Simulation summary

| Compound | Symmetry | expt. | Theory | Cell volume per atom [Å³ per atom] |
|---|---|---|---|---|
| dysprosium molybdenum oxide (Dy<sub>2</sub>Mo<sub>3</sub>O<sub>12</sub>) | P-42<sub>1</sub>m | - | r2SCANh | 16.7 |
| strontium lutetium sulfide (SrLu<sub>2</sub>S<sub>4</sub>) | Pnma | - | r2SCAN | 23.4 |
| rubidium potassium telluride (RbKTe) | P4/nmm | - | HSE06+D3 | 40.6 |
| Fe-Rh compound Fe<sub>3</sub>Rh | Fm-3m | - | r2SCAN | 12.6 |
| Hg4CdSe5 | I-4m2 | - | HSE06 | 29.4 |
| NbSbO<sub>5</sub> | C2/c | - | r2SCAN+rVV10 | 12.2 |
| SrBi2O6 | P-31m | volume 15.77 Å³/atom (diffraction) | HSE06+D3 | 15.4 |
| TeSe<sub>4</sub>I | C2/m | - | vdW-DF-cx | 27.3 |
| barium lutetium oxide (Ba<sub>3</sub>Lu<sub>2</sub>O<sub>6</sub>) | I4/mmm | - | r2SCAN | 18.0 |
| Hf2NbC3 | Immm | - | r2SCAN | 12.0 |
| Hf<sub>2</sub>SnN MAX phase | - | - | r2SCAN | 16.6 |
| Ag<sub>2</sub>HgSiTeSe<sub>3</sub> | Cm | - | r2SCAN+rVV10 | 26.4 |
| hafnium sulfide (HfS<sub>5</sub>) | Cmcm | - | vdW-DF3-opt2 | 21.7 |
| Li<sub>4</sub>Ni<sub>3</sub>Ti<sub>3</sub>Nb<sub>2</sub>O<sub>16</sub> | Cm | - | r2SCAN+U | 10.4 |
| BaGe<sub>2</sub>O<sub>5</sub> | Cmce | - | r2SCAN+rVV10 | 12.1 |
| MgB<sub>2</sub>O<sub>4</sub> | C2/c | - | r2SCAN | 7.8 |